Simulation summary

## Pd (space group Fm-3m)
LAK results
atomic volume: 16.4 Å³ per atom
experiment: volume 14.71 Å³/atom (diffraction)

## ordered Sc₀.₈Al₀.₂N (space group C2/m), +2% equibiaxial strain in (010)
DFT-PBE results
atomic volume: 11.3 Å³ per atom

## beta-tin Si (space group I4₁/amd), uniaxially strained by +4.5% along [110], zero transverse strain
DFT-PBEsol results
remark: without LO-TO splitting
highest-frequency Γ mode without LO–TO splitting: 302 cm^-1
experiment: unstrained Si (diamond, Fd-3m): highest zone-centre phonon 519.5 cm⁻¹ (Raman)

## Mn-Fe-Pt-Co compound MnFePtCo₅ (space group Pmmm), uniaxial strain ε = -3.6% along [001]
DFT-PBEsol results
atomic volume: 11.1 Å³ per atom

## yttrium gallium aluminum nitride (YGaAl₂N₄) (space group C2/m), lattice fixed to that of YScAl₂N₄
DFT-PBEsol results
wavenumber of the lowest-lying optical phonon at the Brillouin zone centre (negative if imaginary): 64.99 cm^-1
one-third of the trace of the high-frequency dielectric tensor: 7.907
n_avg (long-wavelength limit, mean over directions): 2.812

## LuGe2 (space group Cmmm)
DFT-r2SCAN results
cell length a: 3.876 Å
unit-cell parameter b: 15.74 Å
c: 3.943 Å
density: 8.841 g/cm^3
nearest-neighbor distance averaged over all atoms: 2.732 Å
shortest bond length from Ge to its first coordination sphere: 2.520 Å

## Al₃P₂As (space group I4̄m2)
PET-OMat-S (machine-learned potential) results
formation energy from the elements: -0.57 eV atom⁻¹

## ordered W₀.₅Mo₀.₅SSe (space group P3̄m1), uniaxial strain ε = +1% along [11̄00]
GFN1-xTB (tight binding) results
remark: doubtful: it relaxed to a cell whose proportions differ from the given one's by over 8%
CBM effective mass: 0.63 m_e

## CrNbS4 (space group Cmmm), -0.75% biaxial strain in the (001) plane
DFT-PBEsol results
calculated VBM–CBM gap: 0.00 eV

## silver aluminum sulfide (AgAlS₂) (space group R3m)
PBE+D3(BJ) results
atomic volume: 18.3 Å³ per atom
experiment: AgAlS2 (P3m1): volume 18.14 Å³/atom (diffraction)

## ScBi₂BO₆ (space group R3)
DFT-PBE results
remark: doubtful
hole effective mass m_h* harmonically averaged over directions: 1.447 m_e

## ordered W₀.₅Mo₀.₅S₀.₂₅Se₁.₇₅ (space group P3m1), -1.6% equibiaxial strain in (0001)
PBE+D3(BJ) results
hole effective mass m_h* harmonically averaged over directions: 1.269 m_e
E(ε) − E(0): 7.762 meV per atom
mean in-plane stress (negative in compression): -3.988 GPa

## lanthanum ruthenium germanide (LaRu₂Ge₂) (space group I4/mmm), +2% equibiaxial strain in (110)
MACE-MPA-0 (machine-learned potential) results
atomic volume: 19.9 Å³ per atom

## magnesium cobalt germanide (MgCo₆Ge₆) (space group P6/mmm)
DFT-r2SCAN results
formation energy from the elements: -0.12 eV atom⁻¹

## gallium aluminum arsenide (Ga₂AlAs₃) (space group Imm2)
rSCAN results
atomic volume: 22.8 Å³ per atom

## magnesium telluride (MgTe) (space group Fm3̄m)
DFT-PBEsol results
atomic volume: 25.8 Å³ per atom
experiment: MgTe (P63mc): volume 33.00 Å³/atom (diffraction)

## ordered In₀.₅Al₀.₅N (space group P6̄m2)
DFT-PBE results
atomic volume: 13.0 Å³ per atom

## ordered Sn₀.₂₅Si₀.₂₅Ge₀.₅ (space group P3m1), P3m1 atomic arrangement with 33% mixed pairs
DFT (LDA) results
remark: doubtful: it includes the strain energy of another functional's geometry
formation energy from the elements: 0.08 eV atom⁻¹

## GeSi₁₃ (space group R3m), -2% equibiaxial strain in (0001)
optB88-vdW results
hole effective mass m_h* harmonically averaged over directions: 0.241 m_e

## Ga3AlN4 (space group Cm), +3% biaxial strain in the (001) plane
PBE0@PBE results
calculated lowest direct bandgap: 3.509 eV
experiment: Ga3AlN4 (alloy, P63mc): band gap 3.95 eV (film, 106 nm, 300 K, spectroscopic ellipsometry)

## strontium zirconium tin oxide (Sr₂ZrSnO₆) (space group Pmm2)
DFT-PBEsol results
CBM effective mass: 0.32 m_e

## Sn3Zn2O5 (space group I4/mmm)
DFT (LDA) results
calculated VBM–CBM gap: 0.00 eV

## ScB₂N₃ (space group Amm2)
DFT (LDA) results
calculated lowest direct bandgap: 0.536 eV

## ordered Sn₀.₂Si₀.₈ (space group R3m), biaxially strained by +1.5% in the (0001) plane, cell otherwise fixed
MACE-MPA-0 (machine-learned potential) results
E(ε) − E(0): 5.573 meV per atom
mean in-plane stress (negative in compression): 2.493 GPa

## Ba3ZrTi2O9 (space group P4mm)
rigid-ion Morse (force field) results
remark: doubtful
atomic volume: 13.5 Å³ per atom

## rubidium copper fluoride (RbCuF₃) (space group Pm3̄m)
DFT (LDA) results
density: 5.392 g/cm^3
nearest-neighbor distance averaged over all atoms: 2.159 Å
cell length a: 3.988 Å
mean Cu-site bond distance (CN = 6): 1.994 Å

## GaAl3As4 (space group R3m)
MACE-MPA-0 (machine-learned potential) results
atomic volume: 23.4 Å³ per atom

## K₂FeGe₂O₆ (space group C222₁)
PBE+U results
formation energy from the elements: -2.06 eV atom⁻¹

## AgPtCu6 (space group P-6m2)
MACE-MPA-0 (machine-learned potential) results
C44: 34.18 GPa

## NbWS2Se2 (space group P3m1), +1% biaxial strain in the (0001) plane
DFT-r2SCAN results
mean density of states in a window of roughly ±0.2 eV centred on E_F: 0.454 states/eV per atom

## zinc hafnium tin oxide (Zn₂HfSnO₆) (space group R3)
DFT (LDA) results
remark: doubtful
hole effective mass m_h* harmonically averaged over directions: 4.044 m_e

## AgCuO (space group Cmme)
DFT-PBEsol results
cell length a: 5.931 Å
unit-cell parameter b: 7.558 Å
c: 3.918 Å
density: 7.087 g/cm^3
nearest-neighbor distance averaged over all atoms: 1.907 Å